First-principles data

| formula | symmetry | system | functional | remark | result | experiment |
|---|---|---|---|---|---|---|
| Cd4ZnBeTe6 | Cm | - | HSE12s+SOC | - | calculated lowest direct band-gap energy E_dir 1.738 eV; hole eff. mass (directional harmonic avg.) 0.254 m_0 | - |
| Cd4ZnSSe4 | Imm2 | - | HISS | - | calculated lowest direct band-gap energy E_dir 2.065 eV | - |
| Bi4O7 | P-1 | +2% biaxial strain in the (001) plane | HSE12+SOC | - | calculated lowest direct band-gap energy E_dir 2.683 eV | unstrained Bi4O7 (P-1): band gap 1.82 eV (powder, UV-vis diffuse reflectance) |
| ZnMg3S3Se | R3m | on the lattice of CdMg3S3Se | GGA-PBEsol | - | calculated lowest direct band-gap energy E_dir 1.915 eV | - |
| InSc2YN4 | Cmmm | (001) biaxial strain, ε = -0.5% | HSE | - | calculated lowest direct band-gap energy E_dir 1.803 eV; strain energy 0.942 meV/atom; mean biaxial stress (tension positive) -2.154 GPa | - |
| ordered Mg0.75Zn0.25O | P-43m | - | HSE | - | calculated lowest direct band-gap energy E_dir 4.457 eV | - |
| AgAlTe2 | I-42d | -0.8% biaxial strain in the (110) plane | HISS+SOC | - | calculated lowest direct band-gap energy E_dir 2.283 eV | unstrained AgAlTe2 (I-42d): band gap 2.27 eV |
| SbNS2Cl6 | Immm | at p = 2 GPa | HSE06+D3 | - | calculated lowest direct band-gap energy E_dir 2.655 eV | - |
| Ga7InSe6S2 | P3m1 | - | HLE17 | - | calculated lowest direct band-gap energy E_dir 1.425 eV | - |
| TlLaSSe | P-6m2 | - | HSE | - | calculated lowest direct band-gap energy E_dir 2.989 eV | - |
| ZrLaSbO6 | P312 | - | HSE | - | calculated lowest direct band-gap energy E_dir 5.065 eV | - |
| emplectite (BiCuS2) | - | at p = 1.5 GPa | HSE | - | calculated lowest direct band-gap energy E_dir 1.503 eV | BiCuS2 (Pnma) at ambient pressure: band gap 1.65 eV |
| gamma-CuI | F-43m | at 1 GPa | GW (G0W0@PBE) | - | calculated lowest direct band-gap energy E_dir 2.207 eV | CuI (F-43m) at ambient pressure: band gap 2.95 eV (298 K) |
| Zn3Hg2Cd3S8 | P3m1 | - | r2SCAN0 | - | calculated lowest direct band-gap energy E_dir 2.511 eV | - |
| orthorhombic perovskite strontium zirconium oxide | Pnma | +2.25% [010]/[100] shear strain | r2SCAN+D3(BJ) | - | calculated lowest direct band-gap energy E_dir 4.300 eV | - |
| AgHg2GaSe3S | Cm | - | HSE | - | calculated lowest direct band-gap energy E_dir 0.715 eV | - |
| Sn2HfS4Se2 | P-3m1 | - | HSE | - | calculated lowest direct band-gap energy E_dir 2.018 eV | - |
| TlInSeCl6 | I-4 | on the lattice of TlInSeBr6 | r²SCAN | - | calculated lowest direct band-gap energy E_dir 2.968 eV | - |
| Al2In2NP3 | Pmm2 | - | HSE | - | calculated lowest direct band-gap energy E_dir 0.909 eV | - |
| SnCuLuS3 | P21/m | - | SG4 | - | calculated lowest direct band-gap energy E_dir 1.517 eV | - |
| orthorhombic bismuth trisulfide | - | +2.4% [010]/[100] shear strain | DD-RSH-CAM | - | calculated lowest direct band-gap energy E_dir 2.159 eV | Bi2S3 (Pnma): smallest direct gap 1.7 eV (electrodeposited film) |
| HgKTlTe | F-43m | - | mBJ | - | calculated lowest direct band-gap energy E_dir 1.829 eV | - |
| Ga7P5As2 | R3m | - | HSE | - | calculated lowest direct band-gap energy E_dir 1.974 eV | - |
| wurtzite magnesium telluride | - | +3% [11-20]/[0001] shear strain | HSE | - | calculated lowest direct band-gap energy E_dir 3.238 eV | unstrained MgTe (β, wurtzite, P63mc): band gap 3.49 eV (direct) |
| PoCl | C2/m | (001) biaxial strain, ε = +0.75% | HISS | - | calculated lowest direct band-gap energy E_dir 1.275 eV | - |
| PoGa2S4 | I4/m | (001) biaxial strain, ε = +1.2% | vdW-DF-cx | - | calculated lowest direct band-gap energy E_dir 1.948 eV | - |
| SnSi5 | P3m1 | (0001) biaxial strain, ε = +3% | HSE | - | calculated lowest direct band-gap energy E_dir 0.821 eV; strain energy 22.81 meV/atom; mean biaxial stress (tension positive) 5.214 GPa | - |
| ZnAgAsS4 | I-4 | - | GW (G0W0@r2SCAN) | - | calculated lowest direct band-gap energy E_dir 3.014 eV | - |
| Sc3Cd3Sb3SeS2 | Cm | fixed Cd3Sc3As3SeS2 cell | LDA | doubtful: the gap is so narrow that the bands may be crossed or inverted | calculated lowest direct band-gap energy E_dir 0.358 eV | - |
| AuRb5O2Te | P4/mmm | - | HSEsol | - | calculated lowest direct band-gap energy E_dir 2.450 eV | - |
| Cu2GeS2Se | Imm2 | - | HSE | doubtful | calculated lowest direct band-gap energy E_dir 0.749 eV | - |
| In5P2AsSb2 | I-4m2 | - | HSE | - | calculated lowest direct band-gap energy E_dir 0.380 eV; hole eff. mass (directional harmonic avg.) 0.078 m_0 | - |